DFT results

Crystal	Symmetry	System	Functional	Remark	Maximum zone-center phonon frequency (no LO-TO splitting) [1/cm]	observed
rhombohedral Zn2PBr	R3m, rhombohedral	-	DFT-LDA	without LO-TO splitting	362	-
orthorhombic SnSi3	Fmm2, orthorhombic	ε_biax = -0.75% in the (010) plane	GGA-PBEsol	without LO-TO splitting	483	-
tetragonal LaOF	P4/nmm, tetragonal	-	GGA-PBE	without LO-TO splitting	484	-
tetragonal LuScO2Br2	P4mm, tetragonal	ε_biax = -2.4% in the (001) plane	SevenNet-l3i5+D3(BJ) (machine-learned potential)	without LO-TO splitting	592	-
trigonal La2S2Se	P-3m1, trigonal	-	PBE+D3(BJ)	without LO-TO splitting	260	-
B2PN	-	two-dimensional structure, biaxial strain ε_∥ = -1.5%	GFN1-xTB (tight binding)	without LO-TO splitting	1258	-
Zn5Se2Te3	R3m	-	PET-OMat-S (machine-learned potential)	without LO-TO splitting	218	-
c-BN	-	-	GGA-PBE	without LO-TO splitting	1028	highest zone-centre phonon = 1055 cm⁻¹ (zinc blende, UV Raman)
SnS	-	two-dimensional structure, cell parameters taken from SnSe	PET-OMat-S (machine-learned potential)	without LO-TO splitting	301	-
tetragonal InBSb2	P-4m2, tetragonal	ε_biax = +1% in the (001) plane	GGA-PBE	without LO-TO splitting	464	-
trigonal Mg2ZnO3	P-3m1, trigonal	ε_biax = +3% in the (0001) plane, all other strains zero	GGA-PBEsol	without LO-TO splitting	573	-
cubic K2TaSbO6	Fm-3m, cubic	-	MACE-MPA-0 (machine-learned potential)	without LO-TO splitting	810	-